First-principles data

1. Y₄Au₃Zn (P4/mmm, No. 123), biaxial ε∥ = -1%, (001) plane: r2SCAN+SOC mean atomic volume 22.6 Å3/atom
2. TiRu₅Al₄ (P4/mmm, No. 123), under 5 GPa: GGA-PBEsol mean atomic volume 13.1 Å3/atom
3. C₄N₅S₃ (P1̄, No. 2): rVV10 mean atomic volume 13.6 Å3/atom [observed: volume = 14.26 Å³/atom (293 K, diffraction)]
4. SrMgAl4 (P6/mmm): PET-OMat-S (machine-learned potential) mean atomic volume 22.8 Å3/atom
5. TiWCo5Pt (Pmm2): PET-OMat-S (machine-learned potential) mean atomic volume 12.2 Å3/atom
6. wolframite InTaO₄ (P2/c, No. 13), biaxial ε∥ = +0.5%, (001) plane: PET-OMat-S (machine-learned potential) mean atomic volume 12.6 Å3/atom [observed: unstrained InTaO4 (P2/c): volume = 11.98 Å³/atom (diffraction)]
7. Cs₃K₃As₂ (R3̄m, No. 166): HSE06 hybrid DFT mean atomic volume 52.8 Å3/atom
8. Au8Zn3 (C2/m): AM05 mean atomic volume 16.2 Å3/atom